DFT results

formula; symmetry; case; experiment; method; remark; result
WIrO6; #123; under uniaxial strain of -1.2% in the [001] direction; -; PET-OMat-S (machine-learned potential); -; "total energy per atom referenced to zero strain 4.213 meV/atom; uniaxial stress (+ tensile, − compressive) -6.957 GPa"
c-zirconia; -; -; -; PET-OMat-S (machine-learned potential); -; minimum optical phonon frequency ω_min at the Γ point (imaginary modes negative) 224.5 cm⁻¹
Li2Nb2O3Te3; #146; -; -; GGA-PBEsol; -; "volumetric mass density 5.756 g/cm3; average nearest-neighbor distance 2.248 angstrom; lattice parameter along the a axis 5.860 angstrom; c 18.35 angstrom; average nearest-neighbor distance at the 4-coordinate Te site 2.840 angstrom"
Hf4Ir7Co; C2/m; -; -; RPBE; -; DOS within ~0.4 eV of EF 0.995 states/eV per atom
CdZn3O4; Amm2; -; -; MACE-MPA-0 (machine-learned potential); -; average volume per atom 14.2 Å³/atom
Ba2ZrTe4; #139; -; -; LDA; -; computed energy band gap 0.00 eV
ZrTiO4; P2/c; +1% biaxial strain in the (010) plane; -; r²SCAN; -; average volume per atom 13.0 Å³/atom
In5GaP6; #156; -; -; B3LYP; -; computed minimum vertical band gap 1.425 eV
Fe5Pt3; Cmmm; -; -; SevenNet-0 (machine-learned potential); doubtful: it relaxed to a cell whose proportions differ from the given one's by over 8%; average volume per atom 13.4 Å³/atom
lutetium oxide (Lu2O3); #167; -; Lu2O3 (Ia-3): band gap 5.5 eV (optical edge); mBJ; -; computed minimum vertical band gap 7.014 eV
monoclinic GaAlO3; -; -; GaAlO3 (alloy, R-3c): band gap 6.45 eV (film, XPS energy-loss onset); GGA-PBEsol; -; computed energy band gap 3.31 eV
gadolinium scandate (GdScO3); #156; -; -; LDA; doubtful; harmonic average of the effective mass of holes over crystal directions 1.023 m_0
Al2PAs; #31; -; -; LDA; -; computed energy band gap 1.60 eV
Mg2SiO4; Fd-3m; +2% uniaxial strain along [001]; unstrained Mg2SiO4 (Fd-3m): volume 9.36 Å³/atom (diffraction); PBE+D3(BJ); -; average volume per atom 9.7 Å³/atom
Pd4Ni3; #166; +3% biaxial strain parallel to (0001); -; r²SCAN+rVV10; -; net magnetization 0.56 Bohr magnetons per atom
Ga3Al3As5Sb; #8; +1% biaxial strain parallel to (001); -; MACE-MPA-0+D3(BJ) (machine-learned potential); -; "total energy per atom referenced to zero strain 2.208 meV/atom; average in-plane stress (tensile positive) 1.468 GPa"
marcasite iron ditelluride; -; -; volume 21.44 Å³/atom (diffraction); PET-OMAD-S (machine-learned potential); -; average volume per atom 20.6 Å³/atom
cubic zinc sulfide; -; uniaxial strain ∥ [001]: +1.6%, transverse dimensions constant; unstrained ZnS (zinc blende, F-43m): band gap 3.7 eV; PBE0@PBE; -; computed minimum vertical band gap 3.801 eV
Na4Ag4SeSTe2; #107; under biaxial strain of +3.6% in the (001) plane, other dimensions fixed; -; HSE06@PBE; -; computed energy band gap 0.88 eV
PdCrO2; C2/m; +3% uniaxial strain along [010], other dimensions held; -; MACE-MPA-0 (machine-learned potential); -; "total energy per atom referenced to zero strain 7.570 meV/atom; uniaxial stress (+ tensile, − compressive) 6.706 GPa"
chromium nitride (CrN); #225; using the NbN cell parameters; unstrained CrN (Fm-3m): ordered moment 2.4 μB (for Cr, in the orthorhombic phase below the Néel point, by neutron diffraction); LAK; -; "DOS within ~0.2 eV of EF 0.047 states/eV per atom; spin polarization P close to the Fermi level 90.46 %; highest spin magnetic moment among all atomic sites 2.976 μ_B"
ZnPb2O3; #129; -; -; vdW-DF2; -; computed energy band gap 0.73 eV
lead metasilicate (PbSiO3); #221; using the PbGeO3 cell parameters; unstrained PbSiO3 (P2/c): bulk modulus 52 GPa (synchrotron X-ray diffraction in a diamond anvil cell with helium); r²SCAN; -; bulk modulus K 137 GPa
CoPtNi2; #65; -; -; PET-OMat-S (machine-learned potential); -; minimum optical phonon frequency ω_min at the Γ point (imaginary modes negative) 99.18 cm⁻¹